Computed values

r2SCAN+rVV10 run on RaAc9Sb6Te3Se in P4/mmm finished: density ρ = 7.51 g/cm3, formation energy with respect to competing phases = 29 meV atom⁻¹, cohesive energy = 4.84 eV/atom, N(EF) = 0.30 per eV per atom
DFT-r2SCAN run on MgCo2S4 (magnesium cobalt sulfide) in Fd-3m, No. 227 finished: optical dielectric constant calculated with r2SCAN = 10.70
r2SCAN+rVV10 run on CdS in P63/mmc finished: density ρ = 5.96 g/cm3, cohesive energy = 2.93 eV/atom; vs experiment: CdS (P63mc): cohesive energy = 538 kJ/mol, or 2.79 eV per atom (heats of formation); CdS (hexagonal, P63mc): density = 4.82 g/cm³ (298 K)
DFT-HSE06 run on Ga2S2Se in Cmc2_1, No. 36 finished: computed E_gap = 2.1 eV
DFT-r2SCAN run on IrLa2O12Ta3 in P-31m, No. 162, (11-21) slab finished: surface energy σ = 1.2 J/m²
DD-r2SCANH with spin-orbit coupling run on BiK2S2 in P-1, No. 2 finished: smallest vertical gap relative to the band gap Eg, both from DD-r2SCANH = 0.04 eV
DFT-r2SCAN run on TaNbN2 in Imm2 finished: bulk modulus K = 347 GPa
DFT-r2SCAN run on CoLi2N in P-3m1, No. 164 finished: average volume per atom = 11 Å3/atom
DFT-HSE06 run on SrO in Pm-3m finished: computed E_gap = 4.3 eV; vs experiment: SrO (NaCl type, Fm-3m): band gap = 6.0 eV (approximate)
DFT-r2SCAN run on hcp titanium finished: computed E_gap = 0.0 eV; vs experiment: band gap = 0 eV (a metal, no gap)
r2SCAN+rVV10 run on Na2LuBiTe4 in P2/m finished: net magnetic moment μ = 0.0 μB per atom
DFT-r2SCAN run on CaHfLaO6Sc in P2_1, No. 4 finished: modulus of elasticity in shear = 87 GPa, elastic modulus = 223 GPa
DFT-r2SCAN run on A15 triniobium germanide, (221) slab finished: surface energy σ = 2.1 J/m²
an optimally tuned hybrid (PBE-based) run on AlAs2Ca3LiSe2 in P2/m, No. 10 finished: optimally tuned short-range exact-exchange fraction = 30.9 %, WF spread Ω for the orbital used to tune the hybrid = 3.09 Å²
DFT-HSE06 run on Sr4Ta2O9 in P-3c1 finished: computed E_gap = 5.8 eV; vs experiment: Sr4Ta2O9 (cubic): band gap = 4.81 eV (powder)
DFT-r2SCAN run on CuGa2Mg in P4/mmm, No. 123, (110) slab finished: E_vac − EF = 3.9 eV